Calculated properties

LiFe6Ge3Si (space group R3m) / MACE-MPA-0 (machine-learned potential) / mean atomic volume 13 Å^3/atom
RuCoNi2 (space group Cc), -1.2% uniaxial strain along [100] / r2SCAN meta-GGA / magnetization M 1.0 μB per atom
Na4SrCS (space group P-6m2) / DFT (PBEsol) / heat of formation 0.1 eV/atom
Ti11VO24 (space group Pmm2) / r2SCAN meta-GGA / maximum site-projected spin moment 0.693 Bohr magnetons
Ru5Ir (space group R32), -2% uniaxial strain along [11-20] / MACE-MPA-0 (machine-learned potential) / energy relative to the unstrained structure 11.22 meV per atom / uniaxial stress σ (positive in tension) -12.94 GPa
Na2SnMoO6 (space group R-3) / DFT (PBEsol) / theoretical band gap 2.3 eV
ordered Mg0.4Zn0.6O (space group Imm2), +3.6% biaxial strain in the (010) plane, other dimensions held / DFT (PBEsol) / mean nearest-neighbor separation 2.010 angstrom / shortest Zn–X distance (X in the first shell) 2.003 angstrom / longest Zn–X distance (X = first-shell neighbor) 2.037 angstrom
Ta3W2Al5 (space group P4/mmm) / MACE-MPA-0 (machine-learned potential) / single-crystal elastic constant C11 364.5 GPa / single-crystal elastic constant C12 160.1 GPa / single-crystal elastic constant C13 148.7 GPa / single-crystal elastic constant C33 247.1 GPa / single-crystal elastic constant C44 85.44 GPa
γ-silicon nitride (space group Fd-3m), +1.6% biaxial strain in the (001) plane, other dimensions held / GFN1-xTB (tight binding) / energy relative to the unstrained structure 8.266 meV per atom / mean biaxial stress (tension positive) 8.840 GPa
PbMnCl2I2, 2D sheet, +4.8% biaxial strain in its plane / revPBE / theoretical band gap 2.0 eV
Mn2IrPd (space group P4/mmm) / DFT (PBE) (remark: not the ground state; doubtful) / heat of formation -0.1 eV/atom
Bi2PbSnO6 (space group Pmm2) / DFT (PBE) / conduction-band effective mass 0.50 m_e
MoSi2-type OsAl2, -1.6% biaxial strain in the (001) plane / DFT (PBEsol) / lowest zone-centre optic mode frequency (negative when imaginary) 258.9 cm^-1
K3BiCl6 (space group Fm-3m) / r2SCAN meta-GGA / density 2.528 g/cc / mean nearest-neighbor separation 2.970 angstrom / length of lattice vector a 11.23 angstrom / average of the 6 shortest interatomic distances from the Bi site 2.690 angstrom
TiCo (space group Pm-3m), -1.5% biaxial strain in the (001) plane / DFT-LDA / DOS near EF (about ±0.2 eV) 1.357 states/eV per atom / mean carrier speed at the Fermi energy 3.097 10⁵ m/s / maximum site-projected spin moment 0.000 Bohr magnetons
Sc4InN5 (space group C2/m), -0.8% biaxial strain in the (001) plane / DFT (PBE) / longest N–X distance (X = first-shell neighbor) 2.353 angstrom / lattice strain Δd/d0 of the (001) planes 0.504 %
La2Ni8ZnGa (space group P-6m2) / MACE-MPA-0 (machine-learned potential) / heat of formation -0.4 eV/atom
CsCl-type cesium bromide, at 1 GPa / DFT-LDA / conduction-band effective mass 0.29 m_e
Cr3Mn3Pt2 (space group P-6m2) / DFT (PBEsol) / mean atomic volume 12 Å^3/atom
CdAl2Se2Te2 (space group C2), -3% biaxial strain in the (001) plane / HSE06@PBE / theoretical band gap 2.2 eV
InAl2Sb3 (space group P3m1) / DFT (PBE) / length of lattice vector a 4.499 angstrom / c-axis length 11.02 angstrom / density 4.590 g/cc / mean nearest-neighbor separation 2.720 angstrom / shortest Al–X distance (X in the first shell) 2.686 angstrom / longest Al–X distance (X = first-shell neighbor) 2.735 angstrom
GaAl5P6 (space group Cm), +1% biaxial strain in the (100) plane / GFN1-xTB (tight binding) / energy relative to the unstrained structure 1.352 meV per atom / mean biaxial stress (tension positive) 0.980 GPa
GaB2N2P (space group P3m1), at 15 GPa / DFT-LDA / lowest zone-centre optic mode frequency (negative when imaginary) 149.1 cm^-1
Ge5Si3 (space group P3m1), +1.5% biaxial strain in the (0001) plane, other dimensions held / DFT-LDA / lowest zone-centre optic mode frequency (negative when imaginary) 56.13 cm^-1
Ti2Ta2Ir5Ni (space group P4mm) / DFT-LDA / DOS near EF (about ±0.2 eV) 0.898 states/eV per atom
L11 PtCu, +0.5% biaxial strain in the (0001) plane / DFT (PBEsol) / mean carrier speed at the Fermi energy 7.323 10⁵ m/s / energy relative to the unstrained structure 0.732 meV per atom / mean biaxial stress (tension positive) 2.010 GPa
WGe (space group P-6m2) / DFT (PBE) / mean atomic volume 16 Å^3/atom
YSc4N5 (space group Immm) / PET-OMat-S (machine-learned potential) / arithmetic mean of the Voigt and Reuss shear moduli 140.6 GPa / Young's modulus E in the Hill approximation 335.9 GPa
cubic niobium carbide / r²SCAN+rVV10 / mean atomic volume 11 Å^3/atom [measured: volume = 11.16 Å³/atom (diffraction)]
Fe2Co2PdPtMnNi (space group R3m), at 6 GPa / optB86b-vdW / magnetization M 1.7 μB per atom
YInF6 (space group P4/mmm) / DFT-LDA / theoretical band gap 4.5 eV
HfSi2O6 (space group C2) / r2SCAN meta-GGA / mean atomic volume 15 Å^3/atom